DFT results

Measurements on K2MoO4 (C2/m) find a volume of 18.21 Å³/atom (diffraction).
Task: estimate the r²SCAN+rVV10 result for potassium molybdate (C2/m).
Answer: volume per atom 18 Å³/atom